matlockite-type BaFCl (P4/nmm), at 1.5 GPa by PBEsol => volume 22 Å³ per atom [lab value: BaFCl (P4/nmm) at ambient pressure: volume = 23.56 Å³/atom (diffraction)]
NaLiBi2F12 (R-3m) by PBE => volume 19 Å³ per atom
wurtzite GaN, +2.4% biaxial strain in the (11-20) plane by Stillinger-Weber (force field) => volume 12 Å³ per atom [lab value: unstrained GaN (P63mc): volume = 11.52 Å³/atom (diffraction)]
hexagonal WSi2 (P6422) by SCAN => volume 13 Å³ per atom [lab value: WSi2 (I4/mmm): volume = 13.48 Å³/atom (diffraction)]